Computed values

Cr₂AlB₂ in No. 65, -0.5% isotropic strain within the (100) plane
functional: PBEsol
computed band-gap energy: 0.00 eV

gallium nitride in No. 194
functional: PET-OMAD-S (machine-learned potential)
volume: 9.6 Å³ per atom
measured: GaN (P63mc): volume = 11.52 Å³/atom (diffraction)

TaNbCo₆ in No. 187, uniaxially strained by +1.2% along [0001]
functional: PBEsol
volume: 11.6 Å³ per atom

zinc metastannate in No. 62, at the lattice parameters of CdSnO₃
functional: PBE+D3
m_e*: 0.12 m_e

YAl₄BN₆ in No. 156
functional: PBE
remark: doubtful
harmonic mean of the directional hole effective masses: 1.007 m_e

perovskite rubidium manganese fluoride in No. 221
functional: PBE
largest local magnetic moment (spin contribution): 4.513 μB

BaSbCl in No. 9, uniaxially strained by +0.5% along [010]
functional: PBEsol
lowest zone-centre optic mode frequency (negative when imaginary): 30.23 1/cm

arsenic triiodide in No. 173, at the lattice parameters of PI₃
functional: rev-vdW-DF2
computed band-gap energy: 1.53 eV
measured: unstrained AsI3 (R-3): band gap = 2.54 eV (single crystal, linear extrapolation to 0 K)

SnTe in P63/mmc, started as wurtzite
functional: PET-OMAD-S (machine-learned potential)
relative energy (rocksalt phase = 0): 167.8 meV per atom

NbWMoSi₆ in No. 42, +0.8% isotropic strain within the (001) plane
functional: PBEsol
volume: 13.9 Å³ per atom

Fe₅Pd in No. 164
functional: MACE-MPA-0 (machine-learned potential)
volume: 12.8 Å³ per atom

NbO2 in I41/amd
functional: PBEsol
volume: 11.6 Å³ per atom
measured: NbO2 (I41/a): volume = 11.68 Å³/atom (diffraction)